Sn₂Si₃CGe₄ [Imm2, #44] | PET-OMAD-S (machine-learned potential) | lowest q = 0 optical phonon frequency ν_opt (minus sign if imaginary) 27.43 1/cm
CoTi2O4 [Fd-3m] | MACE-MPA-0 (machine-learned potential) | lowest q = 0 optical phonon frequency ν_opt (minus sign if imaginary) 125.0 1/cm
rock-salt LaSb [Fm-3m, #225], +0.5% biaxial strain in the (001) plane | revPBE+D3(BJ)-ATM | lowest q = 0 optical phonon frequency ν_opt (minus sign if imaginary) 124.7 1/cm
MgZnO₂ [P3m1, #156], -3% uniaxial strain along [0001], other dimensions held | PBE | lowest q = 0 optical phonon frequency ν_opt (minus sign if imaginary) 132.0 1/cm | mean high-frequency relative permittivity 3.736
K₂CaC₂O₆ [R-3m, #166], -2% biaxial strain in the (10-10) plane | PBEsol | lowest q = 0 optical phonon frequency ν_opt (minus sign if imaginary) 60.50 1/cm | mean high-frequency relative permittivity 2.648 | n_avg (long-wavelength limit, mean over directions) 1.627 [expt.: unstrained K2CaC2O6 (R-3m): refractive index 1.453 (at 589 nm, along c)]
ReNi₄ [I4/m, #87] | PBEsol | lowest q = 0 optical phonon frequency ν_opt (minus sign if imaginary) 180.5 1/cm
Al₂AsSb [R3m, #160], +1.6% biaxial strain in the (10-10) plane | revPBE+D3(BJ) | lowest q = 0 optical phonon frequency ν_opt (minus sign if imaginary) 59.14 1/cm
Y4AgHg2In [R-3m] | PBEsol | lowest q = 0 optical phonon frequency ν_opt (minus sign if imaginary) 46.85 1/cm
zinc-blende CdTe, +1.2% uniaxial strain along [001] | AM05 | lowest q = 0 optical phonon frequency ν_opt (minus sign if imaginary) 136.6 1/cm
HfTi₂NbO₈ [Cmmm, #65] | CHGNet 0.3.0 (machine-learned potential) | lowest q = 0 optical phonon frequency ν_opt (minus sign if imaginary) 55.11 1/cm
ZrTiO₄ [I-4m2, #119], -1.5% uniaxial strain along [001] | CHGNet 0.3.0 (machine-learned potential) | lowest q = 0 optical phonon frequency ν_opt (minus sign if imaginary) -224.2 1/cm
HfSSe [P2/m, #10], +2.25% biaxial strain in the (100) plane, other dimensions held | PBE+D3(BJ) | lowest q = 0 optical phonon frequency ν_opt (minus sign if imaginary) 54.78 1/cm